HfB2 [P6/mmm] / r2SCAN / c 3.481 Å; vs lab value: a = 3.14, c = 3.48 Å (powder)
a-In–Ga–Zn–O with cation ratio In:Ga:Zn = 3:1:1, 98 O atoms, defect-free, melt-quenched sample 7 / LAK on r2SCAN geometries (remark: such values missed their lab check; a learned potential made the glass) / mean abs(C_Q) of O-17 over all sites 3.12 MHz / average magnitude of C_Q(¹⁷O) for the 35 O atoms bonded to 3 metals 4.49 MHz / average magnitude of C_Q(¹⁷O) for the 62 O atoms bonded to 4 metals 2.37 MHz
non-crystalline Ga-Zn oxide of metal composition Ga:Zn = 1:1, O atom (of a hydroxyl; neighbours Ga at 1.93 Å (which has 5 O), Zn at 2.02 Å (5 O), Zn at 2.14 Å (4 O); H at 0.983 Å; 0.98 Å from the defect) at interstitial H (charge +1; as a hydroxyl; nearest metals Zn at 2.3 Å, Ga at 2.6 Å, Ga at 2.6 Å, Zn at 2.6 Å and Zn at 2.7 Å) / r2SCAN ΔSCF (remark: a learned potential made the glass; without the cell's charged background, about 0.2 eV higher per unit of positive charge) / XPS chemical shift ΔEb of the O 1s level relative to its mean in the defect-free film 1.14 eV
free-standing ZrO2 slab (parent phase: polar orthorhombic Pca21, orientation: (001), cation layers: 6), c-axis polarization, 1×2 cell (53 Å²) containing 1 O vacancy and 1 Zn in place of Zr, the dopants in the outermost cation plane on the P+ side, with 2 OH⁻ adsorbed on P+ and 2 H⁺ on P− / one-shot HSE06 on r2SCAN+rVV10 orbitals and geometries (remark: not checked against measurements; the doped film is only metastable) / solution energy for uptake of wurtzite ZnO and release of monoclinic ZrO2 0.357 eV per Zn
vacant O site near the interface of the Hf0.5Zr0.5O2/SiO2 stack on the (001) face of Si, 1.1 Å into the amorphous Hf0.5Zr0.5O2 from interface 2, the first interface of SiO2 with Hf0.5Zr0.5O2, at a site bonded to 1 Hf + 2 Zr / HSE06 (remark: one site in one model; shallow levels aren't counted; a lower structure may be missing) / q(EF = E_VBM), Si 2 e / stable charge state with the Fermi level at the conduction band minimum of Si 0.00 e
interstitial H in amorphous In-Si-Zn oxide (In:Si:Zn = 3:1:2), charge -1, with H bonded to In at 1.73 Å, In at 2.28 Å, In at 2.39 Å, and 2.27 Å from the nearest O / r2SCAN (remark: a learned potential made the glass; this method's wavenumbers just missed their lab check) / ω_max of H (harmonic) 1798 cm-1 / Bader charge on H -0.38 e
pristine Si(100) in the p(2×2) asymmetric-dimer structure, band of the Si-Cl stretch of Cl bonded to Si (one mode per cell) at the reacting site before the step HfCl3* → HfCl2* + Cl* (earlier: HfCl4 dissociates at its bond to Cl), computational cell 1.2 nm² in area / rev-vdW-DF2 (remark: not checked against measurements) / infrared intensity per cell for polarization perpendicular to the surface 15 km/mol
reaction TaI5* → TaI4* + I* on Si-terminated TaSi2(10-12) precovered with 6.5 I per nm², slab area 1.53 × 10⁻¹⁴ cm² per cell / harmonic transition-state theory on r2SCAN+rVV10//rev-vdW-DF2 (remark: the same calculation in rev-vdW-DF2 missed its lab check on clean surfaces' barriers; the surface itself rearranges; the search may have missed a lower arrangement of the layer; the barrier may be too low, as DFT didn't follow the whole path; may be too fast, as any rise to the separated fragments isn't counted) / log10 of the reactive sticking probability at 300 °C, assuming no blocking by the layer -10.2
defect complex of N_O and H near the interface of amorphous HfO2 on amorphous In2O3, 0.6 Å deep in a-In2O3, measured from interface 1 / r2SCAN (remark: one site in one model; shallow levels aren't counted; the passivant doesn't stay bonded at the defect; includes a wider rearrangement of the stack; a more oxidized form may be more stable; its depth differs with its charge) / lowest-formation-energy charge state across the whole amorphous In2O3 band gap 6 e
adjacent Re-on-Mo and O-on-Se substitution pair in suspended monolayer 2H-MoSe2 / rev-vdW-DF2 (remark: such values missed their lab check) / transition level ε(+/0) measured from the VBM 0.95 eV / transition level ε(+/0) measured down from the CBM 0.55 eV / (+1/0) transition level referenced to vacuum -4.59 eV / transition level ε(0/-) measured from the VBM 1.64 eV / transition level ε(0/-) measured down from the CBM -0.14 eV / (0/-1) transition level referenced to vacuum -3.90 eV
rhombohedral indium gallium zinc oxide (ZnInGaO4) [R3m], Y_Zn defect, ordered model, q = +1, n_def = 1×10²⁰ cm⁻³, without phonon-carrier scattering / HSE06 (partly with r2SCAN force constants) + T-matrix and Boltzmann transport (remark: the same calculation in r2SCAN missed its lab check on dopants that give free carriers; the defect's scattering is probably a little low; the real, disordered material conducts heat much less well) / phonon thermal conductivity parallel to the c-axis at T = 300 K 15.3 W/mK
otherwise clean (110)-oriented InAs surface, reaction PH2* → PH* + H* (decomposition of an adsorbed fragment; the group's H moves to a surface As atom that is three or more bonds from its site) at two bonded surface atoms (In-PH2 and As-H), slab model with a 1.57 nm² lateral cell / transition-state theory on HSE06-D3(BJ)//r2SCAN+rVV10 (remark: r2SCAN+rVV10 missed its lab check on barriers; the surface rearranged as it relaxed) / log10 k (k in s⁻¹) at 400 °C 0.5 / log10 k (k in s⁻¹) at 550 °C 2.5 / log10 k (k in s⁻¹) at 700 °C 3.9
orthorhombic hafnia (HfO2) [Pca21], Ta_Hf–C_O complex, 0 charge state, spin-1/2, at the O site with 3 Hf neighbors at an average distance of 2.10 Å, near-C1 symmetry / DD-PBE0 on HSE06 geometries (remark: this charge is never the stable one; the electron may be partly the host's own) / summed spin population Σρ(C) 0.67 electrons / summed spin population Σρ(Hf) 0.02 electrons / summed spin population Σρ(O) 0.23 electrons / summed spin population Σρ(Ta) 0.08 electrons
Al(N(CH3)2)3 adsorbed on Al-terminated θ-CuAl2(001) precovered with 3.8 N(CH3)2 per nm², slab area 1.83 × 10⁻¹⁴ cm² per cell / rev-vdW-DF2 (remark: a rough estimate, and no saddle) / energy required to push the molecule through the adsorbed layer, relative to the gas 0.36 eV
Cu(CF3C(O)CC(CF3)O) adsorbed on Al/Cu-terminated η2-CuAl(001) (axes b < c < a) / rev-vdW-DF2 / intra-adsorbate Cu–O bond length 2.17 Å / maximum C–F bond distance in the adsorbate 1.36 Å
orthorhombic platinum silicide (PtSi) [Pnma], off-center substitutional O at the Si site / LAK + defect scattering theory (remark: not checked against measurements; the crystal distorts easily, so it may depend on the cell; may depend on the cell's size; only metastable, as the same atoms are lower as a pair) / direction-averaged residual resistivity per atomic percent in the dilute limit 50.6 μΩ cm per at.%
AlN(10-10), with one OH on each top Al and one H on each top N, etch step *Al + *NH2 + HF(g) → *Al-F + NH3(g) (HF turning NH2 into NH3; once the site has reacted with 1 HF), 0.93 nm² cell / HSE06-D3(BJ)//r2SCAN+rVV10 (remark: the surface is metastable, as it has a lower form) / theoretical initial thin-slab band gap including surface states 5.88 eV / energy of the highest occupied state of the initial slab, referenced to vacuum -7.78 eV / lowest unoccupied orbital energy of the initial slab on the absolute vacuum scale -1.90 eV / theoretical electronic band gap of the thin slab model at the end of the step, including surface states, with any evolved gas removed 5.88 eV / position of the slab's highest occupied electronic level after the step and loss of any gaseous product (vacuum level set to zero) -8.00 eV / position of the slab's lowest empty electronic level after the step and loss of any gaseous product (vacuum level set to zero) -2.12 eV
bare Au(111), ordered monolayer of the alkyne C6H10 (R-C≡CH → RCC* + ½ H2, R = butyl) / BEEF-vdW on rev-vdW-DF2 geometries (remark: not checked against measurements; without the herringbone reconstruction; a small difference, which magnifies errors) / energy change per molecule added on taking the packing density from 3.92 to 4.58 per nm² (negative if energy is released) 0.5 eV / energy change per molecule added on taking the packing density from 4.58 to 5.49 per nm² (negative if energy is released) 0.7 eV
β-Si3N4 [P63/m], As on N's site, 6h N site, charge -2, As relaxed off the site, no free-carrier scattering, 1e20 defects/cm³, 300 K, relaxation-time approximation / HSE06 (partly with r2SCAN force constants) + T-matrix and Boltzmann transport (remark: the same calculation in r2SCAN missed its lab check on dopants that give free carriers; the defect's scattering is probably a little low; may not be converged in the phonon mesh; this method makes the pure crystal's conductivity far too high) / frequency up to which the spectral thermal conductivity integrates to 50% of κ_lat 2.5 THz / mean free path below which phonons carry 50% of the heat 400 nm
adsorbate-free Ru(0001), surface Ru atom (bonded to 9 Ru, and to C and Ru of the adsorbate; level with the adsorbate-free surface's top heavy atom) beside reacted Ru(EtCp)2 (rearranged), at a coverage of 0.99/nm² / r2SCAN ΔSCF on r2SCAN+rVV10 geometries (remark: its lab check passed, but had no case like this; other products may be lower) / Ru 3d5/2 binding energy (referenced to the Fermi level, calibrated to one measured line) 279.76 eV / EB(Ru 3d5/2) − EB(substrate Ru 3d5/2) -0.23 eV / initial-state component of the Ru 3d5/2 binding energy shift with respect to the substrate line -0.20 eV / final-state (screening) contribution to the Ru 3d5/2 binding energy shift from the substrate line -0.03 eV
Ca solute atom at the [001] symmetric tilt Σ5 (310) grain boundary in face-centred cubic Cu, 0.81 nm² per solute atom / PBEsol (remark: only its sign in r2SCAN was checked against measurements) / Rice-Wang change in work of separation per solute atom, solute at its most stable site on either fracture surface (negative if embrittling) -0.97 eV
reaction of AlH2Cl with H2 to form AlH3 and HCl in the gas phase / collision-limit rate theory on PBE0-D3(BJ)//ωB97X-D3(BJ) (remark: the same calculation in ωB97M-V missed its lab check on rates; no saddle was found, and the real rate may be far lower) / log10 of an upper bound on the high-pressure-limit rate coefficient in cm³ molecule⁻¹ s⁻¹ at 100 °C -29.7 / log10 of an upper bound on the high-pressure-limit rate coefficient in cm³ molecule⁻¹ s⁻¹ at 200 °C -25.2 / log10 of an upper bound on the high-pressure-limit rate coefficient in cm³ molecule⁻¹ s⁻¹ at 300 °C -22.3 / log10 of an upper bound on the high-pressure-limit rate coefficient in cm³ molecule⁻¹ s⁻¹ at 400 °C -20.3
a-In–Ga–Zn–O with cation ratio In:Ga:Zn = 1:3:6, O atom (neighbours Zn at 2.06 Å (which has 4 O), Zn at 2.08 Å (5 O), In at 2.11 Å (5 O), In at 2.14 Å (4 O); 2.78 Å from the defect) at an O vacancy holding one H (charge 0; as H on metal; the missing O was bonded to 3 In and 1 Zn; nearest metals Zn at 2.3 Å, In at 2.3 Å, In at 2.3 Å, In at 2.6 Å and In at 3.0 Å) / HSE06 on r2SCAN geometries (remark: a learned potential made the glass; it may ionize in a larger cell; this form is never the stable one in HSE06) / atomic s spin population ρs in the PAW sphere 0.008 electrons / p-projected spin density integrated over the atomic PAW sphere 0.048 electrons
non-crystalline In-Zn oxide of metal composition In:Zn = 5:1, O atom (bonded to 4 In; 3.43 Å from the defect) at an O vacancy holding one H (charge -1; as H on metal; the missing O was bonded to 3 In; nearest metals In at 1.7 Å, In at 1.9 Å, In at 2.3 Å, Zn at 3.0 Å and In at 3.8 Å) / r2SCAN (remark: such values missed their lab check; a learned potential made the glass; it may ionize in a larger cell; metals trap two of the electrons, and in HSE06 such forms are almost never as stable as charge +1) / ¹⁷O quadrupole coupling C_Q (eQV_zz/h) 1.63 MHz / electric-field-gradient (EFG) asymmetry η 0.07